Calculated properties

Q: What does PET-MAD-S 1.6 (machine-learned potential) give for cubic TaBiBa2O6 (Fm-3m, no. 225)?
A: The longitudinal speed of sound in a polycrystal is 5.170 km/s, the transverse speed of sound in a polycrystal is 2.780 km/s and the elastic Debye temperature is 367.6 K.

Task: estimate the PBE result for Cs2Rb2Se3S3 (Cm, no. 8).
Answer: density 3.518 g/cm³, mean distance to the nearest neighbour 2.741 Å, lattice constant a 10.98 Å, lattice constant b 7.964 Å, lattice constant c 8.310 Å and β of the conventional cell 90.10 °

Q: What does r2SCAN give for CrWVO6 (P-421m) (+2.4% biaxial strain in the (001) plane)?
A: The net magnetic moment is 0.56 μB per atom.

Q: What does PET-OMat-S (machine-learned potential) give for ZrTi2CoSi4 (zirconium titanium cobalt silicide) (Pm, no. 6)?
A: The volume is 15.3 Å³ per atom.

When RbBr (Fm-3m) is measured, the volume is 40.65 Å³/atom (diffraction).
Task: estimate the PBE result for rock-salt rubidium bromide.
Answer: volume 43.1 Å³ per atom

Q: What does PBE give for Li2MnV3O8 (lithium manganese vanadium oxide) (R3m, no. 160)?
A: The lattice constant a is 5.795 Å, the lattice constant c is 14.81 Å, the density is 4.044 g/cm³, the mean distance to the nearest neighbour is 1.947 Å, the shortest distance from V to its first shell of neighbours is 1.895 Å and the longest distance from V to its first shell of neighbours is 2.066 Å.

Q: What does PBEsol give for In2GaAlN4 (indium gallium aluminum nitride) (Cm, no. 8) (+0.75% uniaxial strain along [100])?
A: The mean electron effective mass is 0.08 electron masses.

Task: estimate the PBEsol result for MoWO6 (P4/mmm) (+0.5% biaxial strain in the (001) plane) (remark: without LO-TO splitting).
Answer: highest zone-center phonon frequency 967 cm⁻¹

Task: estimate the HSEsol result for PbScPBr2 (P-6m2, no. 187) (on the lattice of ScPbPI2).
Answer: computed band gap 1.69 eV

Q: What does PBEsol give for HfZrO4 (P-4m2) (+0.75% biaxial strain in the (001) plane)?
A: The computed band gap is 4.10 eV.

Task: estimate the SevenNet-l3i5 (machine-learned potential) result for ordered In0.25Ga0.75N (P-4m2, no. 115) (+1.2% biaxial strain in the (001) plane) (remark: without LO-TO splitting).
Answer: highest zone-center phonon frequency 625 cm⁻¹

Q: What does PET-OMat-S (machine-learned potential) give for intermetallic La2MgIn9 (P-3m1, no. 164) (-1.5% biaxial strain in the (0001) plane)?
A: The volume is 26.4 Å³ per atom.